First-principles data

MnCo5Ga4 (space group P4/mmm); r2SCAN; shear modulus: 92 GPa; elastic modulus (E): 236 GPa
Cu2ZnSnTe2S2 (space group C2, No. 5), neutral V_{S}; r2SCAN+rVV10; total magnetic moment difference (cell with one vacancy minus perfect cell): 0.00 μ_B
BiInO3 (space group Pna21); r2SCANh; computed minimum vertical gap between the valence and conduction bands: 4.33 eV; computed SOC-corrected band gap: 3.78 eV; ρ: 8.79 g cm⁻³; energy above the convex hull of competing phases: 34 meV atom⁻¹
Ca5DyFeTi5Si6O30 (space group P1, No. 1); r2SCAN+U (remark: 4f moments left out; the magnetic order is undecided); largest atom-resolved magnetic moment: 3.94 μ_B; magnetization: 0.11 T; ferromagnetic stabilization energy relative to the lowest competing magnetic order: 0.0 meV per magnetic atom
YMnW2O8 (space group P2, No. 3); r2SCAN+U; ρ: 7.41 g cm⁻³; energy above the convex hull of competing phases: 13 meV atom⁻¹
Ag26HgF27 (space group Fm-3m, No. 225); r2SCAN; computed electronic band gap: 0.00 eV
BeTe (space group F-43m); G0W0 with spin-orbit coupling; computed electronic band gap: 2.94 eV [experimental value: band gap = 2.7 eV (zincblende)]
Tb2PbTe (space group R-3m, No. 166); r2SCAN; V/N: 30.7 Å3/atom
Ca2CdS3 (space group Fdd2, No. 43), (1 3 2) facet; r2SCAN; E_surf: 0.54 J/m2
MgRuO4 (space group P2_1/c, No. 14); r2SCAN; V/N: 10.7 Å3/atom
HeCa3Al2O6 (space group I4/mmm, No. 139); r2SCAN; V/N: 10.7 Å3/atom
Dy5BS4 (space group I4/m, No. 87); r2SCAN; V/N: 20.8 Å3/atom